Computed values

According to PBEsol, Zn$_6$CdO$_7$ [R3m] has a cell volume per atom of 12.3 A^3/atom.
According to PBE, Fe3Co4Ni2Si3 [P-3m1] (+1% biaxial strain in the (0001) plane) has a cell volume per atom of 11.3 A^3/atom.
At the optB88-vdW level, pyrite-type CdS$_2$ shows a cell volume per atom of 21.9 A^3/atom.
According to MACE-MPA-0 (machine-learned potential), GeSi$_3$O$_8$ [P312] has a cell volume per atom of 16.8 A^3/atom.
According to PET-OMat-S (machine-learned potential), Nb$_2$Li$_{16}$N$_8$O [R$\bar{3}$] (+0.8% biaxial strain parallel to (0001)) has a cell volume per atom of 9.8 A^3/atom.
Measurements on MnS (F-43m) at ambient pressure find a volume of 21.95 Å³/atom (diffraction). According to PBEsol, MnS (manganese monosulfide) [F$\bar{4}$3m] (under an applied pressure of 2 GPa) has a cell volume per atom of 19.0 A^3/atom.
At the r²SCAN level, MgCdZnO3 [P3m1] shows a cell volume per atom of 13.2 A^3/atom.
At the PBEsol level, Ge$_2$SiC$_3$ [Cm] shows a cell volume per atom of 13.3 A^3/atom.
According to RPBE, FeB-type titanium monosilicide [Pnma] has a cell volume per atom of 15.2 A^3/atom.
At the PBEsol level, Fe3CoPdNi7 [Pmm2] (+0.75% biaxial strain in the (001) plane) shows a cell volume per atom of 11.1 A^3/atom.
At the PBEsol level, NbTaK$_2$O$_6$ [Pm] shows a cell volume per atom of 12.7 A^3/atom.
According to GFN1-xTB (tight binding), GeSi$_2$N$_4$ [R3m] (under an applied pressure of 5 GPa) has a cell volume per atom of 9.2 A^3/atom.
As measured, YTaO4 (P2/c) at ambient pressure has a volume of 12.22 Å³/atom (diffraction). According to PBEsol, YTaO$_4$ (yttrium orthotantalate) [P$\bar{4}$m2] (under an applied pressure of 4.5 GPa) has a cell volume per atom of 11.0 A^3/atom.
At the PBE level, AuSrAs [P6$_3$/mmc] (+3% biaxial strain parallel to (10$\bar{1}$0)) shows a cell volume per atom of 26.5 A^3/atom.
At the PBE level, In$_4$CdZnO$_8$ [F$\bar{4}$3m] shows a cell volume per atom of 13.8 A^3/atom.
According to PBE, Al$_2$Cu$_3$Rh$_3$ [R$\bar{3}$m] (under an applied pressure of 4 GPa) has a cell volume per atom of 13.3 A^3/atom.
As measured, unstrained GaP (F-43m) has a volume of 20.24 Å³/atom (diffraction). At the GFN1-xTB (tight binding) level, GaP (gallium monophosphide) [R$\bar{3}$m] (+2% biaxial strain parallel to (11$\bar{2}$0)) shows a cell volume per atom of 24.2 A^3/atom.
According to MEAM (force field), MnCo3 [P4/mmm] has a cell volume per atom of 11.2 A^3/atom.
When V2Zr (Fd-3m) is measured, the volume is 17.09 Å³/atom (diffraction). According to WC, C15 V$_2$Zr [Fd$\bar{3}$m] has a cell volume per atom of 16.0 A^3/atom.
When BaF2 (Fm-3m) is measured, the volume is 19.86 Å³/atom (diffraction). At the PBEsol level, orthorhombic barium difluoride shows a cell volume per atom of 17.5 A^3/atom.
At the PET-OMAD-S (machine-learned potential) level, PbCs$_2$GeI$_6$ [P4/mmm] (under an applied pressure of 6 GPa) shows a cell volume per atom of 36.1 A^3/atom.
At the PBEsol level, Zn$_4$MgS$_4$Se [R3m] (+2.4% biaxial strain parallel to (0001)) shows a cell volume per atom of 21.1 A^3/atom.
At the MACE-MPA-0 (machine-learned potential) level, Al$_8$Mn$_4$Lu [I4/mmm] (under an applied pressure of 8 GPa) shows a cell volume per atom of 13.9 A^3/atom.
According to MACE-MPA-0 (machine-learned potential), NiHfSi$_2$ [Pmn2$_1$] (uniaxial [100] strain of +0.75%) has a cell volume per atom of 14.1 A^3/atom.
At the PET-OMAD-S (machine-learned potential) level, Ga$_3$AlO$_6$ [R3] (-1% biaxial strain parallel to (0001)) shows a cell volume per atom of 9.3 A^3/atom.
At the r²SCAN level, MgPbS$_2$ [I4/mcm] shows a cell volume per atom of 21.9 A^3/atom.
According to PET-MAD-S 1.6 (machine-learned potential), MoW$_3$ [R$\bar{3}$m] (+3.6% biaxial strain parallel to (11$\bar{2}$0)) has a cell volume per atom of 16.6 A^3/atom.
Measurements on Nd2O2S (P-3m1) find a volume of 18.31 Å³/atom (diffraction). According to PBEsol, Nd$_2$O$_2$S (neodymium oxysulphide) [P$\bar{3}$m1] has a cell volume per atom of 17.2 A^3/atom.
At the r²SCAN level, Ti$_2$SnBaO$_6$ [Amm2] shows a cell volume per atom of 12.9 A^3/atom.
According to PBE+D3(BJ), NbS2 [P-3m1] has a cell volume per atom of 18.2 A^3/atom.
Experiment gives unstrained BiSe (Fm-3m) a volume of 26.87 Å³/atom (diffraction). At the LDA level, nevskite (BiSe) [P-3m1] (+1.5% biaxial strain in the (0001) plane) shows a cell volume per atom of 28.6 A^3/atom.
At the PET-OMat-S (machine-learned potential) level, Bi2Mn2O3Se2 [I4/mmm] (+1% uniaxial strain along [100]) (remark: not the ground state) shows a cell volume per atom of 18.0 A^3/atom.